Calculated properties

hexagonal MoNbS₄ (space group #187), -0.75% uniaxial strain along [11-20]
functional: GFN1-xTB (tight binding)
density of states within about 0.2 eV of the Fermi energy: 0.737 states/eV per atom
energy relative to the unstrained structure: 0.303 meV atom⁻¹
uniaxial tensile stress (negative in compression): -0.879 GPa

orthorhombic V₂Nb₃CN₄ (space group #38), +1.5% biaxial strain in the (010) plane
functional: PBE
density of states within about 0.2 eV of the Fermi energy: 0.420 states/eV per atom

hexagonal InAu₂ (space group #194)
functional: WC
density of states within about 0.2 eV of the Fermi energy: 0.244 states/eV per atom

hexagonal CrLaGe₃ (space group #194), +3% biaxial strain in the (10-10) plane
functional: LDA
density of states within about 0.2 eV of the Fermi energy: 0.414 states/eV per atom
spin polarization near the Fermi level: -51.56 %
largest atomic spin magnetic moment: 1.380 Bohr magnetons
measured: unstrained CrLaGe3 (hexagonal BaNiO3-type, P63/mmc): ordered moment = 1.25 μB (for Cr)